Simulation summary

1. 2H-tungsten disulfide, under biaxial strain of -0.75% in the (0001) plane: r2SCAN+D3(BJ) calculated smallest direct gap 2.005 eV [observed: unstrained WS2 (P63/mmc): smallest direct gap 1.97 eV (spectroscopic ellipsometry)]
2. HfTi$_2$GeO$_8$ (Cmm2, No. 35): r2SCAN energy of formation -3.0 eV per atom
3. MgZn3Si4O12 (C2): r2SCAN density 3.130 g/cm³, mean distance to the nearest neighbour 1.682 Å, lattice constant a 10.87 Å, lattice constant b 10.86 Å, lattice constant c 5.457 Å, β of the conventional cell 120.1 °
4. GaAlAs2 (P3m1), +1.5% biaxial strain in the (0001) plane, other dimensions held: GFN1-xTB (tight binding) energy relative to the unstrained cell 4.625 meV/atom, mean in-plane stress, positive in tension 2.062 GPa